First-principles data

Crystal & Symmetry & Case & Method & Result & observed \\
\hline
Ti2Cr3Pt3 & Pmmm & j: 0.57, double counting: fixed, bands: r2scan, kelvin: 600 & r2SCAN+DMFT at 600 K with J = 0.57 eV and a fixed double counting, paramagnetic & band gap of the paramagnetic state from DMFT 0.0 eV; maximum single-axis long-lived local moment of the paramagnetic phase from DMFT 1.14 μB; maximum DMFT instantaneous local moment √⟨m_z²⟩ 2.267 μB & - \\
BiCuOS & #129 & - & r²SCAN & shear modulus of elasticity 37 GPa; tensile modulus 99 GPa & - \\
KNa(OH)2 & P21/m & - & HSE06 & computed direct band gap 5.08 eV & - \\
Ba2FeUO6 & #225 & - & r²SCAN & maximum on-site magnetic moment 3.91 μB; net magnetization 0.48 T; energy of the lowest non-ferromagnetic order relative to the ferromagnetic state 20 meV per magnetic atom & - \\
chalcopyrite CdSiAs2 & - & - & HSE06+D3 & net spin moment 0.00 μB per atom & - \\
Ag6Al5 & Cm & - & r²SCAN & net spin moment 0.00 μB per atom & - \\
CaMnGe & #129 & - & r²SCAN & maximum on-site magnetic moment 3.91 μB; net magnetization 0.00 T; energy of the lowest non-ferromagnetic order relative to the ferromagnetic state -322 meV per magnetic atom & ordered moment = 3.34 μB (for Mn, by neutron diffraction, where another study found 3.8 μB) \\
Fe5Co4 & I4/mmm & - & r²SCAN & E_f -0.15 eV per atom & - \\
Cd2Si2As3P & C2 & - & QSGW & smallest direct gap from quasiparticle self-consistent GW 2.02 eV & - \\
Ho4AlSe2 & #63 & - & r2SCAN+rVV10 & cell volume per atom 25.4 Å^3/atom & - \\
SrAlSiN3 & #4 & - & diffusion Monte Carlo on cohesion (with LDA's fixed nodes) & cohesive energy E_coh from diffusion quantum Monte Carlo 5.52 eV per atom & - \\
(201)-oriented TiV5 surface & #12 & - & GGA-PBEsol & E_surf 2.49 J m⁻² & - \\
InOOH-type ScO(OH) & - & (010)-oriented surface & r2SCAN+rVV10 & IP 5.59 eV & - \\
BaCu4O4 & #125 & - & r²SCAN & E_f -1.11 eV per atom & - \\
BaW2O6 & #12 & - & r²SCAN & shear modulus of elasticity 43 GPa; tensile modulus 114 GPa & - \\
CdInPS & R3m & - & r²SCAN & cell volume per atom 25.6 Å^3/atom & - \\
Hf3Cu4Si2 & #189 & - & r²SCAN & volumetric mass density 10.44 g/cc; formation energy ΔEcp relative to the most competing phases -27 meV/atom; cohesive energy Ec 5.42 eV per atom; density of states at the Fermi energy 0.33 per eV per atom & - \\
(11-20)-oriented Ta2AuAl3 surface & #194 & - & r²SCAN & E_surf 1.96 J m⁻² & - \\
face-centered cubic Pd & - & - & r²SCAN & volumetric mass density 11.80 g/cc; formation energy ΔEcp relative to the most competing phases 0 meV/atom; cohesive energy Ec 4.10 eV per atom; density of states at the Fermi energy 1.38 per eV per atom & density = 12 g/cm³ (near STP), cohesive energy = 376 kJ/mol (fcc) \\
SbS2 & #4 & - & r2SCAN+rVV10 & E_f -0.24 eV per atom & - \\
Sc3GeS2 & #71 & - & the RPA on formation and cohesion (on r2SCAN's orbitals) & RPA cohesive energy 5.22 eV per atom; formation energy in the random phase approximation -1.69 eV per atom & - \\
CaYAlO4 & #107 & - & HSE06 & computed direct band gap 5.75 eV & - \\
NaYZrS4 & P2/m & - & r²SCAN & cell volume per atom 24.2 Å^3/atom & - \\
Ca3Ni2O7 & #36 & - & r²SCAN & cell volume per atom 10.8 Å^3/atom & - \\